Computed values

We ran r2SCAN on the (110) surface of B2 TiRu [Pm-3m] (6.5 Å film) and found that its mean distance to the nearest neighbour is 2.611 Å, its distance between the film's outermost nuclei is 4.328 Å and its shortest distance between two atoms is 2.568 Å.
When the (11-20) surface of Si3CGe2 [P3m1] (7.3 Å film) is calculated with SevenNet-l3i5 (machine-learned potential), the surface energy is 0.5 J/m².
We ran PBEsol on the ordered Sc0.75In0.25N (1 0 0) surface [I4/mmm] (thickness t = 9.0 Å) and found that its computed smallest direct gap is 1.255 eV.
We ran r²SCAN+D3(BJ) on the point defect V_P⁰ (site 1 of 6) in ordered In0.5Ga0.5P [P3m1] (supercell of 36 atoms) (remark: doubtful) and found that its net spin moment of the cell is 0.391 μB and its largest spin moment on one atom is 0.046 μB.
When the point defect V_Ge⁰ (site 1 of 2) in ordered Ge0.75Si0.25O2 [C2/m] (supercell of 48 atoms) is calculated with PBE+rVV10L, the net spin moment of the cell is 3.926 μB and the largest spin moment on one atom is 0.546 μB.
When a neutral S vacancy (3-fold site) in Ge3C2S2 [P3] (28-atom cell) is calculated with PBEsol (remark: doubtful: the cells may differ in a second way, such as a distortion that only some of them made, so their differences needn't come from the stated change), the largest shift of a host atom is 0.897 Å.
We ran PBEsol on the CuMn (10-10) surface [R-3m] (thickness t = 4.2 Å) (remark: doubtful) and found that its density of states within about 0.2 eV of the Fermi level is 1.337 states/eV per atom.
When AlInO4Zn [Cm] is calculated with WC, the hole mass (harmonic mean over directions) is 2.468 m_e.
We ran rVV10 on a sheet of PbBr2 [P63mc] (3 layers) (remark: doubtful) and found that its electron affinity is 4.6 eV.
When α-BW is calculated with PBEsol, the volume is 10 Å³ per atom. When it is measured, the volume is 10.27 Å³/atom (diffraction).
When a neutral Sc vacancy in Sc2InN3 [Immm] (30-atom cell) is calculated with LDA (remark: doubtful), the net spin moment of the cell is 0.443 μB and the largest spin moment on one atom is 0.058 μB.
We ran PBEsol on the Ni (1 1 1) surface [Fm-3m] (thickness t = 4.0 Å) and found that its surface energy is 2.3 J/m². Experimentally, Ni (Fm-3m) has a mean surface energy of 2.385 J/m² (high temperature, printed temperature unit doubtful).
We ran r²SCAN+D3(BJ) on a sheet of TaS2 [R-3m] (4 layers) and found that its density of states within about 0.2 eV of the Fermi level is 0.511 states/eV per atom.
When the ordered RbBr0.5I0.5 (1 1 0) surface [P4/mmm] (thickness t = 10.6 Å) is calculated with HSE06@PBE, the ionization energy is 6.4 eV.
We ran PBEsol on ordered Sn0.75Ge0.25Te [Pm-3m] and found that its volume is 30 Å³ per atom.
When a (001)-cut slab of GeO2 (around 9 angstroms thick, outermost oxygen swapped out for sulfur) is calculated with PBE, the mean distance to the nearest neighbour is 1.917 Å, the height between the outermost atoms is 8.720 Å and the distance from a replaced site to the nearest atom of the rest of the film is 2.097 Å.